Simulation summary

compound  space group  case  method  remark  result  measured
tetragonal RbF·2H$_2$O  I4/mcm  -  r²SCAN  -  electronic permittivity by r2SCAN 2.12  -
tetragonal Sr$_2$NiSbO$_6$  I4/m  -  r²SCAN  -  computed band gap 0.20 eV  -
TlSnSbSe3  P-1  -  r2SCAN+rVV10  -  volume 27.6 Å³ per atom  -
cubic Mn-Os compound MnOs  Pm$\bar{3}$m  -  r²SCAN  -  shear modulus 140 GPa; Young's modulus 355 GPa  -
orthorhombic CsBiZrS$_4$ (cesium bismuth zirconium sulfide)  Pmc2$_1$  -  r2SCAN+rVV10  -  volume 26.8 Å³ per atom  -
monoclinic MnScO$_3$ (manganese scandium oxide)  P2$_1$/c  -  r2SCAN+U+rVV10  -  computed least direct gap 1.02 eV  -
orthorhombic BeSiN$_2$  Pna2$_1$  -  r2SCAN+rVV10  -  magnetic moment 0.00 μB per atom  -
tetragonal KRh$_4$Zn$_2$P$_2$ (potassium rhodium zinc phosphide)  I4/mmm  -  r²SCAN  -  density 6.97 g/cm³; energy above competing phases 26 meV/atom; cohesive energy 4.25 eV/atom; states at Fermi level 0.36 per eV per atom  -
hexagonal KNiSb (potassium nickel antimonide)  P6$_3$/mmc  -  r2SCAN+rVV10  -  computed band gap 0.00 eV  -
orthorhombic KCrI$_3$ (potassium chromium iodide)  Pnma  -  GGA-PBE  -  magnetic moment 0.80 μB per atom  -
Ba2Si  P63/mmc  -  GGA-PBE  -  volume 36.7 Å³ per atom  -
monoclinic MgCdS$_2$ (magnesium cadmium sulfide)  P2$_1$/c  -  r2SCAN+rVV10  -  density 3.85 g/cm³; cohesive energy 3.44 eV/atom  -
triclinic Na$_4$MoO$_5$ (sodium molybdenum oxide)  P$\bar{1}$  -  GGA-PBE  -  volume 12.6 Å³ per atom  -
tetragonal Y-Tl compound YTl  P4/mmm  non-spin-polarized  r²SCAN  -  formation energy -0.46 eV per atom  -
cubic CsSnCl3  Pm-3m  -  G0W0 with the Wannier-Mott model (from r2SCAN)  with the binding by the Wannier-Mott model  computed optical gap by G0W0 and the Bethe-Salpeter equation 1.84 eV  band gap 2.83 eV (cubic perovskite, powder, 300 K, UV-visible diffuse reflectance)
orthorhombic Sc-Pt compound ScPt  Pnma  -  r²SCAN  -  volume 18.5 Å³ per atom  ScPt (Pm-3m): volume 17.48 Å³/atom (diffraction)
AcFeO3  R-3c  -  r2SCAN+U  -  density 8.66 g/cm³; energy above competing phases -118 meV/atom  -
monoclinic Ra$_2$SrMoO$_6$ (radium strontium molybdenum oxide)  P2$_1$  -  HSE  -  computed least direct gap 3.71 eV  -
K2Li4O3  P4/nmm  -  r²SCAN  -  magnetic moment 0.00 μB per atom  -
tetragonal K$_2$ReBr$_2$Cl$_4$  I4/m  -  r2SCAN+rVV10  -  computed least direct gap 1.85 eV  -
tetragonal RbScSiO$_4$  I$\bar{4}$  -  the Bethe-Salpeter equation (on r2SCAN's bands)  -  binding energy of the lowest singlet exciton by the Bethe-Salpeter equation 0.940 eV; height of the first bright exciton above the lowest singlet 302 meV; total oscillator strength of the first bright exciton 1.58 per nm³; best-polarised oscillator strength of the first bright exciton 2.4 per nm³; height of the lowest singlet exciton above the lowest triplet 105.4 meV  -
tetragonal CuAuIn$_2$Te$_4$ (copper gold indium telluride)  P$\bar{4}$2m  -  r2SCAN+rVV10  -  volume 31.6 Å³ per atom  -
orthorhombic ScCuSi (scandium copper silicide)  Pnma  -  GGA-PBE  -  volume 15.8 Å³ per atom  -
tetragonal YNiTe (yttrium nickel telluride)  P4/nmm  -  GGA-PBE  -  formation energy -0.73 eV per atom  -